First-principles data

| Compound | Symmetry | Case | Method | Remark | Cell volume per atom [Å³/atom] | experimental value |
|---|---|---|---|---|---|---|
| AgCuAl | P3m1 | +2.4% uniaxial strain along [0001] | EAM (force field) | - | 16 | - |
| SrTi2B2O7 | No. 155 | -1.5% uniaxial strain along [11-20] | PET-OMat-S (machine-learned potential) | - | 16 | - |
| wurtzite CdSe | P63mc | - | r2SCAN | - | 29 | volume 28.05 Å³/atom (diffraction) |
| MnZnSSe | No. 8 | - | PBE | - | 22 | - |
| Li2Ag4S3 | No. 164 | - | PBE+D3(BJ) | - | 17 | - |
| InBSb2 | No. 160 | at 3 GPa | optB88-vdW | - | 26 | - |
| RuNiCu | No. 107 | +1% uniaxial strain along [100] | PBE | - | 12 | - |
| Hf4CN3 | No. 47 | +1.2% uniaxial strain along [001] | PBE | - | 12 | - |
| Ag3Zn2 | R-3m | - | PBEsol | - | 15 | - |
| PbIn2O4 | No. 40 | - | MACE-MPA-0 (machine-learned potential) | - | 19 | - |
| Cd3SeTe2 | I-4m2 | - | LDA | - | 31 | - |
| SnGe3 | No. 164 | -1.6% biaxial strain in the (0001) plane | PET-OMat-S (machine-learned potential) | - | 26 | - |
| Fe5Ni | No. 65 | - | EAM (force field) | - | 11 | - |
| BiSbSe3 | R3m | - | PBE+D3 | - | 28 | - |
| Sn2Ge7Si3 | No. 156 | - | MACE-MPA-0 (machine-learned potential) | - | 24 | - |
| B1 AlN | - | at 10 GPa | LAK | - | 8 | AlN (P63mc) at ambient pressure: volume 10.43 Å³/atom (diffraction) |
| HfTa2Nb2N5 | No. 139 | I4mm order with 0% unlike pairs | PBEsol | - | 11 | - |
| Cs2PdCuF6 | No. 225 | - | LDA | - | 14 | - |
| MnZn3 | No. 221 | - | PBE | not the ground state | 14 | volume 14.38 Å³/atom (diffraction) |
| Ge9Sn2Si | Cm | - | SevenNet-l3i5 (machine-learned potential) | - | 25 | - |
| Ti2NbCN2 | No. 38 | -1% biaxial strain in the (100) plane | PBEsol | - | 10 | - |
| Ti3VSi4 | No. 6 | - | PBEsol | - | 14 | - |
| half-Heusler MgCuSb | F-43m | - | PET-MAD-S 1.6 (machine-learned potential) | - | 20 | volume 19.55 Å³/atom (diffraction) |
| Zn2SnGeO6 | No. 146 | - | rigid-ion Morse (force field) | - | 10 | - |